Calculated properties

Crystal & Space group & System & Theory & Result & experimental value \\
\hline
YCl & R-3m, no. 166 & - & r²SCAN+rVV10 & principal component of the electric field gradient at the yttrium site -2.18 ×10²¹ V/m²; η of the EFG at Y 0.00; principal component of the electric field gradient at the chlorine site -0.15 ×10²¹ V/m²; η of the EFG at Cl 0.00; abs(CQ) for Cl 0.303 MHz; highest Cl NQR frequency 0.151 MHz & - \\
Li4NBr & R-3m, no. 166 & - & DFT-r2SCAN & closest Li–N contact distance 1.90 Å; closest Li–Br contact distance 2.63 Å & - \\
Tl3OCl & P63/mmc, no. 194 & - & r²SCAN+rVV10 & slope of Eg versus pressure -64.1 meV/GPa; theoretical band gap volume deformation potential 1.97 eV; theoretical direct band gap deformation potential ∂Eg,dir/∂ln V 1.97 eV; modulus of hydrostatic compression 30.8 GPa & - \\
CsCu5S3 & Pmma & - & r²SCAN shifted to the HSE06 gap & theoretical absorption onset energy minus bandgap 0.51 eV; direct absorption edge (α = 10 μm⁻¹) 2.08 eV; absorption coefficient at 589 nm from direct transitions 10 per μm; maximum theoretical PV efficiency for a 0.5-micrometer-thick absorber (direct absorption only) 21.1 % & - \\
K2PtI6 & P4/mnc & - & DFT-HSE06 & theoretical direct gap Eg^dir 1.48 eV; bandgap calculated with spin–orbit coupling (SOC) 1.08 eV; theoretical lowest direct energy gap with spin–orbit effects 1.10 eV & optical gap 1.36 eV (powder), band gap 1.36 eV (powder) \\
ScTa2Ru2 & Cmcm, no. 63 & Mössbauer hyperfine parameters of 99Ru & DFT-r2SCAN & average isomer shift relative to Ru metal -0.04 mm/s & - \\
Ca2SnBi & P4/mmm, no. 123 & - & r²SCAN+rVV10 & hyperbolic bandwidth 0.82 eV; avg. Im ε_inter for λ from 800 to 2500 nm 8.9 & - \\
NaLiMn(CO3)(PO4) & P21, no. 4 & - & r²SCAN+U & b-axis electron effective mass 0.51 m_0; electron effective mass me* along the c direction 17 m_0; effective electron mass along a* 43 m_0 & - \\